DFT results

Crystal; Method; Volume [Å³/atom]; measured
hexagonal molybdenum ditelluride; rev-vdW-DF2; 25.4; volume = 24.96 Å³/atom (diffraction)